Calculated properties

HSE06 predicts that TiVN (P4/nmm) (remark: without LO-TO splitting) has a top zone-centre optical mode of 640 cm^-1.

r2SCAN gives β-Bi₂Pd (remark: without LO-TO splitting) a top zone-centre optical mode of 96 cm^-1.

MACE-MPA-0 (machine-learned potential) gives MoSi5Sn6 (P3m1) (remark: without LO-TO splitting) a top zone-centre optical mode of 313 cm^-1.

r2SCAN gives cubic Hf3N4 (I-43d) (+1.5% uniaxial strain along [110]) (remark: without LO-TO splitting) a top zone-centre optical mode of 701 cm^-1.

PBEsol gives Ga3Al2N5 (Imm2) (remark: without LO-TO splitting) a top zone-centre optical mode of 744 cm^-1.

PBEsol gives CsRb₂Ir₃S₆ (Cm) (+1% isotropic strain within the (001) plane) (remark: without LO-TO splitting) a top zone-centre optical mode of 369 cm^-1.

PET-OMat-S (machine-learned potential) predicts that CsKHgTe (F-43m) (remark: without LO-TO splitting) has a top zone-centre optical mode of 81 cm^-1.

PET-OMat-S (machine-learned potential) predicts that δ-NbNi₃ (-1.6% isotropic strain within the (010) plane) (remark: without LO-TO splitting) has a top zone-centre optical mode of 279 cm^-1.

PET-OMAD-S (machine-learned potential) gives half-Heusler TiFeTe (remark: without LO-TO splitting) a top zone-centre optical mode of 241 cm^-1.

SevenNet-0 (machine-learned potential) predicts that Cs₂K₂ZnBi₂ (R-3m) (remark: without LO-TO splitting) has a top zone-centre optical mode of 215 cm^-1.

HSE06 gives Cs₂PbCl₄Br₂ (I4/mmm) (with the lattice vectors of Cs₂GeCl₄Br₂) (remark: without LO-TO splitting) a top zone-centre optical mode of 256 cm^-1.

HSE06 predicts that TiNbZn₂ (P4/mmm) (uniaxial [100] strain of -1%) (remark: without LO-TO splitting) has a top zone-centre optical mode of 292 cm^-1.

HSE06 predicts that HfZr3Pt2 (P4mm) (remark: without LO-TO splitting) has a top zone-centre optical mode of 233 cm^-1.

PBEsol gives scheelite-type SrMoO₄ (+1.5% biaxial (001) strain at constant perpendicular cell length) (remark: without LO-TO splitting) a top zone-centre optical mode of 880 cm^-1. Experimentally, unstrained SrMoO4 (I41/a) has a highest zone-centre phonon of 887 cm⁻¹ (powder, Raman).

HSE06 predicts that BaSrTa₂O₆ (P4/mmm) (remark: without LO-TO splitting) has a top zone-centre optical mode of 640 cm^-1.

r2SCAN predicts that KBeSb (P-6m2) (remark: without LO-TO splitting) has a top zone-centre optical mode of 502 cm^-1.

r2SCAN predicts that Sr₃Ca₃PbS₈ (R-3m) (remark: without LO-TO splitting) has a top zone-centre optical mode of 267 cm^-1.

LDA predicts that GaAs (P4₂/mnm) (+3.6% biaxial (001) strain at constant perpendicular cell length) (remark: without LO-TO splitting) has a top zone-centre optical mode of 263 cm^-1. Measurements on unstrained GaAs (F-43m) find a highest zone-centre phonon of 267.5 cm⁻¹ (zone-centre TO phonon).

HSE06 gives LaAgCdSb₂ (P3m1) (external pressure of 3 GPa) (remark: without LO-TO splitting) a top zone-centre optical mode of 153 cm^-1.

PET-OMat-S (machine-learned potential) predicts that Sc₂S₃ (C2/m) (remark: without LO-TO splitting) has a top zone-centre optical mode of 343 cm^-1.

r2SCAN gives Cd2Nb2O7 (Fd-3m) (remark: without LO-TO splitting) a top zone-centre optical mode of 889 cm^-1.

rVV10 predicts that TiHfS₃Se (P3m1) (remark: without LO-TO splitting) has a top zone-centre optical mode of 328 cm^-1.

PBEsol gives CrAu₅ (Cmmm) (with the lattice vectors of WAu₅) (remark: without LO-TO splitting) a top zone-centre optical mode of 192 cm^-1.

HSE06 predicts that Cu₂ZrP₂ (P-3m1) (uniaxial [0001] strain of +4.5%) (remark: without LO-TO splitting) has a top zone-centre optical mode of 320 cm^-1.

SevenNet-0 (machine-learned potential) predicts that ScInW₂N₆ (Pm) (-2% isotropic strain within the (100) plane) (remark: without LO-TO splitting) has a top zone-centre optical mode of 840 cm^-1.

PBEsol predicts that ordered Co₂Si₀.₅Ge₀.₅ (Imma) (with the lattice vectors of Pd₄SiGe) (remark: without LO-TO splitting) has a top zone-centre optical mode of 270 cm^-1.

SevenNet-0 (machine-learned potential) predicts that CaCu₂SiSe₄ (I-42m) (remark: doubtful: it relaxed to a cell whose proportions differ from the given one's by over 8%; without LO-TO splitting) has a top zone-centre optical mode of 384 cm^-1.

r2SCAN gives SrTe₂ (C2/c) (remark: without LO-TO splitting) a top zone-centre optical mode of 155 cm^-1.

r2SCAN predicts that PdSb₂ (Fm-3m) (remark: without LO-TO splitting) has a top zone-centre optical mode of 115 cm^-1.

HSE06 predicts that Zr₂RhHg (P4/mmm) (remark: doubtful: it relaxed to a cell whose proportions differ from the given one's by over 8%; without LO-TO splitting) has a top zone-centre optical mode of 197 cm^-1.

r2SCAN predicts that Ga₂Al₂BAs₅ (R3m) (+1.5% isotropic strain within the (10-10) plane) (remark: without LO-TO splitting) has a top zone-centre optical mode of 623 cm^-1.

SevenNet-0 (machine-learned potential) predicts that SnGeSi6 (Pmm2) (+3% shear strain between [010] and [001]) (remark: without LO-TO splitting) has a top zone-centre optical mode of 421 cm^-1.